[PET-OMat-S (machine-learned potential)] Sc-Ag-Sn compound ScAgSn (F-43m, no. 216): cell volume per atom = 23.2 Å³ per atom [expt.: ScAgSn (P-62m): volume 20.94 Å³/atom (293 K, diffraction)]